DFT results

PdNi2In intermetallic in #123 | r2SCAN+rVV10 | calculated E_gap: 0.00 eV
SnHgAg2S2Se2 in #42 | SCAN | calculated E_gap: 0.00 eV
titanium tantalum vanadium nitride (TiTa3V2N6) in #155, on the lattice of TiTa3Nb2N6 | GGA-PBEsol | calculated E_gap: 0.00 eV
Al3Ga4P3Sb4 in #160 | HSE06 hybrid DFT | calculated E_gap: 0.19 eV
rubidium potassium calcium phosphide (RbKCa2P2) in #99 | GW (G0W0@HSE06) | calculated E_gap: 2.77 eV
TlCaO6I in #149 | RS-DDH+SOC | calculated E_gap: 4.15 eV
tantalum vanadium nitride (TaV2N3) in #155 | HSE06 hybrid DFT | calculated E_gap: 0.00 eV
ZrZnGa2 in P4/mmm, at 1.5 GPa | HSE12s+SOC | calculated E_gap: 0.00 eV
Pd4CuIn3 intermetallic in #123, on the lattice of Pd4CuAl3 | r2SCAN meta-GGA | calculated E_gap: 0.00 eV
InGaTe5 in I-4 | HSE06 hybrid DFT | calculated E_gap: 1.65 eV
GaBrI2 in #12, at 4.5 GPa | r2SCAN+D3(BJ) | calculated E_gap: 2.52 eV
MgV2O6 in C2/m, -3.6% uniaxial strain along [100] | PBE0-1/3 (remark: doubtful: a label or description may not fit the structure that was computed) | calculated E_gap: 5.88 eV
titanium niobium silicide (Ti3Nb3Si4) in #38 | HSE06 hybrid DFT | calculated E_gap: 0.00 eV
Al5P4Sb in #160 | vdW-DF-cx (remark: doubtful: the gap is so narrow that the bands may be crossed or inverted) | calculated E_gap: 0.04 eV
SrPtSn intermetallic in #129 | BEEF-vdW | calculated E_gap: 0.00 eV
gallium aluminum nitride (GaAl2N3) in #156 | HSE06 hybrid DFT | calculated E_gap: 4.27 eV; vs experiment: GaAl2N3 (alloy, P63mc): band gap = 4.87 eV (film, optical transmittance and reflectance)